DFT results

DFT (PBEsol) gives Cl substituting for S (next to 3 Cd and 1 Mn) in Cd2MnS3 (P3m1) (1 in 12) (remark: not the ground state; doubtful: the moment doesn't fit the electron count, so bands are partly filled on this k-mesh) a total magnetic moment per cell of 19.12 μB and a maximum local spin moment of 4.537 μB.

DFT (PBE) predicts that a neutral vacant chlorine site (12-fold site) in orthorhombic barium dichloride (Pnma) (supercell size: 24 atoms) has an average outward displacement of the defect's nearest neighbors of -0.073 angstrom and a maximum change in position of a host atom of 0.162 angstrom.

GW (G₀W₀@PBE) gives indium monophosphide (InP) a calculated bandgap of 1.12 eV. As measured, InP (F-43m) has a band gap of 1.3 eV (sphalerite).

PET-MAD-S 1.6 (machine-learned potential) predicts that a (11-20)-oriented surface of hexagonal Bi-Pd compound BiPd (P63/mmc) (8.5 Å thick film) has a specific surface energy of 0.79 J m⁻².

DFT (PBEsol) predicts that a (001)-oriented surface of monoclinic zirconium titanate (ZrTiO4) (P21) (10.1 Å thick film) has a calculated bandgap of 2.67 eV. Experimentally, bulk ZrTiO4 (alloy, Pbcn) has a band gap of 3.65 eV (diffuse reflectance at room temperature).

DFT (PBEsol) predicts that rhombohedral Al5BN6 (R3) has an a of 5.244 angstrom and a cell parameter along the c axis of 14.52 angstrom.

DFT (LDA) gives a (110)-oriented surface of orthorhombic stannous sulfide (SnS) (Pnma) (9.4 Å thick film) an electron affinity χ of 4.59 eV. In the lab, SnS (Pnma) shows an electron affinity of 3.65 eV (single crystal, 300 K, XPS and IPES).

hybrid DFT (HSE06) gives a (11-20)-oriented surface of trigonal magnesium germanium nitride (MgGeN2) (P3m1) (8.1 Å thick film) a calculated direct band gap of 1.906 eV. As measured, MgGeN2 (Pna21) has a band gap of 4.28 eV (film, optical transmittance).

DFT (PBE) predicts that a (010)-oriented surface of monoclinic platinum nickel germanide PtNiGe2 (P21/m) (7.2 Å thick film) has a density of states N(E) averaged over approximately EF ± 0.2 eV of 0.518 states/eV per atom.

DFT (r2SCAN) gives hexagonal titanium molybdenum nitride TiMoN2 (P-6) a density of states N(E) averaged over approximately EF ± 0.4 eV of 0.162 states/eV per atom.

DFT (r2SCAN) gives a nitrogen dopant on an oxygen site in a sheet of CdH2O2 (1 out of 14) (remark: doubtful) a total magnetic moment per cell of 1 μB.

HSE06@PBE predicts that a (11-20)-oriented surface of lonsdaleite elemental silicon (d_slab = 7.7 Å, hydrogen termination) has an electron affinity χ of 2.96 eV.

r2SCAN+rVV10 predicts that a (100)-oriented surface of orthorhombic cobalt platinum germanide CoPtGe2 (Pmn21) (7.2 Å thick film) has a density of states N(E) averaged over approximately EF ± 0.2 eV of 0.673 states/eV per atom.

MACE-MPA-0 (machine-learned potential) predicts that Ti2CO (R-3m) (remark: without LO-TO splitting) has a highest-frequency Γ mode without LO–TO splitting of 556 1/cm.

DFT (r2SCAN) gives a (101)-oriented surface of tetragonal strontium cobalt phosphide SrCo2P2 (I4/mmm) (10.6 Å thick film) a calculated bandgap of 0.00 eV.

WC predicts that a (111)-oriented surface of L12 MgAg3 (7.1 Å thick film) (remark: doubtful: it includes the strain energy of another functional's geometry) has a specific surface energy of 0.99 J m⁻².

PET-OMAD-S (machine-learned potential) predicts that orthorhombic tungsten tin selenide WSnSe4 (Imma) has a formation energy from the elements of -0.30 eV per atom.

DFT (LDA) predicts that a sheet of α-mercury diiodide (2 ML) has a calculated direct band gap of 1.393 eV. Experiment gives bulk HgI2 (P42/nmc) a band gap of 2.13 eV.

rSCAN predicts that a sheet of rhombohedral InGaSSe (R3m) (2 ML) (remark: doubtful) has an electron affinity χ of 4.56 eV.

DFT (PBEsol) gives Sb substituting for Si in FeB-type TiSi (Pnma) (6.25% Sb) a density of states N(E) averaged over approximately EF ± 0.4 eV of 0.420 states/eV per atom.

DFT (PBEsol) predicts that a (010)-oriented surface of monoclinic SnSi4C2Ge3 (Cm) (5.5 Å thick film) has a density of states N(E) averaged over approximately EF ± 0.2 eV of 0.366 states/eV per atom.

DFT (PBEsol) predicts that a neutral arsenic self-interstitial in wurtzite aluminium arsenide (P63mc) (supercell size: 36 atoms) (remark: doubtful) has a total magnetic moment per cell of 0.500 μB and a maximum local spin moment of 0.054 μB.

PET-MAD-S 1.6 (machine-learned potential) gives a silver dopant on a magnesium site in tetragonal Mg-Ru-Sn compound MgRuSn4 (I4/mcm) (1 out of 4) a substitution energy of 0.73 eV.

r2SCAN+rVV10 predicts that a germanium dopant on an indium site in orthorhombic yttrium scandium indium nitride YScInN3 (Imm2) (1 out of 5) (remark: doubtful: it includes the strain energy of another functional's geometry) has a substitution energy of 1.42 eV.